Calculated properties

Sn₂GeSi (C2/m, #12)
functional: GFN1-xTB (tight binding)
volume: 27.6 Å³ per atom

Ga₄Al₂As₅P (C222, #21)
functional: GFN1-xTB (tight binding)
volume: 22.9 Å³ per atom

RuCuAl₃ (I4mm, #107)
functional: r2SCAN meta-GGA
volume: 13.5 Å³ per atom

IrPt₃ (P4/nmm, #129)
functional: PET-OMat-S (machine-learned potential)
volume: 15.3 Å³ per atom

Ba₃RuSb₂O₆ (P3̄m1, #164)
functional: MACE-MPA-0 (machine-learned potential)
volume: 18.3 Å³ per atom

V₃S₄ (C2/m, #12)
functional: GGA-PBEsol
remark: not the ground state
volume: 14.7 Å³ per atom
experiment: volume = 15.62 Å³/atom (diffraction)

FrNa₂Cu₃P₂ (R3̄m, #166)
functional: PET-MAD-S 1.6 (machine-learned potential)
volume: 24.0 Å³ per atom

La₂Co₂Ge₂N (C2/m, #12)
functional: r2SCAN meta-GGA
volume: 18.0 Å³ per atom

SnS₂ (R3̄m, #166)
functional: r2SCAN+rVV10
volume: 23.0 Å³ per atom

Y6S3Te2Se4 (P1)
functional: r2SCAN+D3(BJ)
volume: 28.8 Å³ per atom

Cd2HgMg2S4Se (Imm2)
functional: r2SCAN meta-GGA
volume: 20.1 Å³ per atom

GaAl₄N₂As₃ (R3m, #160)
functional: r2SCAN meta-GGA
volume: 17.6 Å³ per atom

CaCu₂SiSe₄ (I222, #23)
functional: r2SCAN meta-GGA
volume: 22.1 Å³ per atom

Ga5P2Sb3 (Imm2)
functional: r2SCAN+D3(BJ)-ATM
volume: 24.8 Å³ per atom

Zr₃B₄ (Immm, #71)
functional: GGA-PBEsol
volume: 11.8 Å³ per atom

Ra2SrPo3 (P-3m1)
functional: r2SCAN meta-GGA
volume: 47.1 Å³ per atom